Calculated properties

MACE-MPA-0 (machine-learned potential) gives trigonal ScInO<sub>3</sub> (space group P-3m1) (2/2 superlattice) a volume of 12 Å³ per atom.
Experimentally, AgAlTe2 (I-42d) has a volume of 29.31 Å³/atom (diffraction). MACE-MPA-0 (machine-learned potential) gives tetragonal silver aluminium telluride (space group I-42d) a volume of 32 Å³ per atom.
rev-vdW-DF2 predicts that rhombohedral NbSTe (space group R3m) has a volume of 23 Å³ per atom.
PBEsol predicts that orthorhombic SrPbBiTaO<sub>6</sub> (space group Amm2) (2/2 superlattice) has a volume of 17 Å³ per atom.
PET-OMat-S (machine-learned potential) gives hexagonal Nb<sub>4</sub>AlGaC<sub>2</sub> (space group P-6m2) (3/3 superlattice) a volume of 15 Å³ per atom.
MACE-MPA-0 (machine-learned potential) gives PdNiSiGe (space group P21) (2 + 2 superlattice) a volume of 14 Å³ per atom.
PET-MAD-S 1.6 (machine-learned potential) predicts that trigonal GaBPSb (space group P3m1) has a volume of 19 Å³ per atom.
PBEsol predicts that hexagonal YNbN<sub>2</sub>Se (space group P-6m2) has a volume of 15 Å³ per atom.
MACE-MPA-0 (machine-learned potential) gives monoclinic HfZrGeSiO<sub>8</sub> (space group P2) (2/2 superlattice) a volume of 10 Å³ per atom.
Stillinger-Weber (force field) gives Cd2Hg2SSeTe2 (space group Pmm2, No. 25) (superlattice period 1 + 1) a volume of 30 Å³ per atom.
PBE predicts that tetragonal TiTaRu<sub>2</sub> (space group P4/mmm) has a volume of 15 Å³ per atom.
As measured, CsAgO (I4/m) has a volume of 27.01 Å³/atom (diffraction). r2SCAN predicts that orthorhombic CsAgO (space group Cmcm) has a volume of 30 Å³ per atom.